compound  symmetry  system  functional  mean atomic volume [Å³/atom]  expt.
Cu2NiSn  Pmmn  +4.5% biaxial strain in the (001) plane  DFT-PBE  15  unstrained Cu2NiSn (Fm-3m): volume = 13.26 Å³/atom (diffraction)
ordered Ga1.5Al0.5O3  Cm, no. 8  -  DFT (LDA)  10  -
hcp Rh  P63/mmc  at 3 GPa  DFT-r2SCAN  14  Rh (Fm-3m) at ambient pressure: volume = 13.75 Å³/atom (diffraction)
Cu4PbP10  R3m, no. 160  -  PET-MAD-S 1.6 (machine-learned potential)  19  -
ScAgTi2O6  I-42m, no. 121  -  MACE-MPA-0+D3(BJ) (machine-learned potential)  11  -
TiMoCo6  P-6m2, no. 187  -  DFT-PBE  11  -
wolframite-type magnesium tungsten oxide  P2/c, no. 13  +0.8% biaxial strain parallel to (100)  DFT-PBEsol  11  unstrained MgWO4 (P2/c): volume = 10.98 Å³/atom (diffraction)
rock-salt VC  Fm-3m  -2% biaxial strain in the (001) plane  DFT-PBEsol  8  unstrained VC (Fm-3m): volume = 9.14 Å³/atom (diffraction)
ordered Cd0.5Zn0.5Te  R3m, no. 160  -  Stillinger-Weber (force field)  31  -
YInN2  P4/mmm, no. 123  -  DFT-PBEsol  14  -
WTaS2Te2  Pm, no. 6  -  PBE+D3(BJ)  22  -
MnAl3  Pm-3m  -  PET-OMat-S (machine-learned potential)  14  -
β-dimolybdenum nitride  -  uniaxial [100] strain of +0.75%  MACE-MPA-0 (machine-learned potential)  12  unstrained Mo2N (I41/amd): volume = 11.76 Å³/atom (diffraction)
ordered Mg0.2Zn0.8O  I-4m2, no. 119  -  rigid-ion Morse (force field)  12  -
RuCoPd2Si8  P4mm, no. 99  +1.5% biaxial strain parallel to (001)  PET-OMat-S (machine-learned potential)  15  -
PbSi3C2Ge2  P3m1  at 6 GPa  DFT (LDA)  15  -
BaHgF4  R-3m, no. 166  under 4 GPa  PET-OMat-S (machine-learned potential)  17  -
cubic perovskite cesium tin fluoride  -  -  DFT-PBE  22  CsSnF3 (P21/c): volume = 22.72 Å³/atom (296 K, diffraction)
α-Zr  P63/mmc  +1% uniaxial strain along [0001]  EAM (force field)  23  unstrained Zr (P63/mmc): volume = 23.28 Å³/atom (diffraction)
LaTaO2S2  R-3m, no. 166  -  SevenNet-l3i5 (machine-learned potential)  18  -
Ir2PtNi  Pmmm, no. 47  -  PET-OMat-S (machine-learned potential)  14  -
Co6Pd  P-3m1, no. 164  +0.75% biaxial strain parallel to (0001)  DFT-PBEsol  11  -
ordered Ge0.2Si0.8  R3m, no. 160  -  DFT-PBEsol  21  -
TiNbW2Co8  P3m1  -  PET-OMat-S (machine-learned potential)  12  -
Ga5AlP4As2  Cm, no. 8  -  DFT-PBEsol  21  -
W5MoN6  Pmm2, no. 25  -  DFT-PBE  10  -
cubic AlLaO3  Pm-3m, no. 221  uniaxial [110] strain of +2%  DFT (LDA)  11  unstrained AlLaO3 (Pm-3m): volume = 11.11 Å³/atom (diffraction)
Ag6AlBi  Pmm2  -  DFT-PBE  19  -
ordered Ge0.625Si0.375  R3m, no. 160  uniaxial [0001] strain of +2.25%  Tersoff (force field)  22  -
ordered Ge0.5Si2.5N4  Pm, no. 6  +0.5% biaxial strain parallel to (010)  GFN1-xTB (tight binding)  12  -
Fe2PtPd  P4/mmm  -3% biaxial strain in the (100) plane  EAM (force field)  13  -
HfTa  Cm  -  DFT-PBEsol  20  -